Calculated properties

- Ni2CuAg [F-43m]: r2SCAN magnetization M 0.22 μ_B/atom
- zinc indium aluminum oxide (Zn3InAlO6) [R3m, #160], biaxially strained by +0.5% in the (0001) plane: PBEsol atomic volume 11.5 Å3/atom
- hexagonal close-packed iridium: PBE incompressibility 343 GPa [lab value: Ir (fcc, Fm-3m): bulk modulus = 371 GPa (298 K, annealed)]
- Cd3SSeTe [Imm2]: Stillinger-Weber (force field) lowest zone-centre optic mode frequency (negative when imaginary) 74.23 cm^-1
- NaF2, sheet: LDA N(E) within ~0.4 eV of E_F 0.210 states/eV per atom
- Pb2SbNbO6 [P4/mmm, #123]: PBEsol density 8.604 g cm⁻³, average nearest-neighbor distance ⟨d_NN⟩ 2.199 Å, cell length a 4.113 Å, cell length c 8.272 Å, avg. NN distance at the Sb site (6 neighbors) 2.095 Å
- VPtTe4 [P-3m1]: SCAN theoretical band gap 0.00 eV
- ZnS (zinc monosulfide) [P63mc, #186]: PBEsol atomic volume 19.2 Å3/atom [lab value: ZnS (4-layer polytype, P63mc): volume = 19.81 Å³/atom (diffraction)]